DFT results

| compound | symmetry | case | method | theoretical VBM–CBM gap [eV] | experiment |
|---|---|---|---|---|---|
| B1 KBr | - | - | B3PW91 | 5.95 | band gap = 7.4 eV (rock salt, mostly low-temperature values) |
| ordered In0.25Ga0.75S | #156 | +3% uniaxial strain along [1-100], other dimensions held | HSE06@PBE | 1.71 | - |
| Sn3SO6 | #63 | on the lattice of Pb3SO6 | r2SCAN+rVV10 | 2.88 | - |
| Al3PAsSb | Imm2 | - | DFT (PBEsol) | 1.01 | - |
| ordered Si0.5Ge0.5 | #156 | at 2 GPa | hybrid DFT (HSE06) | 0.90 | Si0.5Ge0.5 (alloy, amorphous): optical gap = 1.45 eV (film, hydrogenated a-Si,Ge:H, about 50 at.% Ge, glow discharge, Tauc plot) |
| lanthanum nickel phosphide (LaNi2P2) | #139 | - | r2SCAN+rVV10 | 0.00 | band gap = 0 eV (a metal, no gap) |
| ScAlN2 | P4/mmm | - | rSCAN | 1.11 | - |
| HgCdPBr | #25 | +0.5% uniaxial strain along [010] | HSE06@PBE | 1.66 | - |
| ordered In0.5Ga0.5P0.5Sb0.5 | #160 | - | DFT (PBE) | 0.00 | - |
| Ni-Al compound Ni5Al3 | #65 | -3% biaxial strain in the (001) plane, other dimensions held | DFT (PBEsol) | 0.00 | - |
| yttrium hafnium titanium oxide (Y2HfTiO7) | #8 | - | hybrid DFT (HSE06) | 5.91 | - |
| potassium ruthenium molybdenum oxide (K2RuMoO6) | #123 | - | vdW-DF-cx | 0.00 | - |